[r2SCAN] cubic Mn2IrAl (F-43m, #216): sizes of spin moments (with spin-orbit coupling, Ir) = 0.22 μB
[r2SCAN] rhombohedral Mn2AlCr3S8 (R-3m, #166): magnetic moment = 0.00 μB per atom
[r2SCAN] γ-Li3VO4: field gradient Vzz (V) = 0.51 ×10²¹ V/m², field gradient's asymmetry (V) = 0.80, quadrupole coupling size (V) = 0.637 MHz, highest NQR line (V) = 0.127 MHz; vs experiment: Li3VO4 (Pmn21): quadrupole coupling = 1.44 MHz (for V, for ⁵¹V, at room temperature, by nuclear magnetic resonance, on a single crystal)
[r2SCAN+rVV10 shifted to the HSE06 gap] trigonal P (P-3m1, #164): refractive index at 589 nm (across c) = 3.54, refractive index at 589 nm (along c) = 2.75; vs experiment: P (phase not stated): refractive index = 3.15 (at 589 nm, along c, uniaxial form); P (tetragonal red (red P-IV)): refractive index = 2.72 (single crystal, in the basal plane)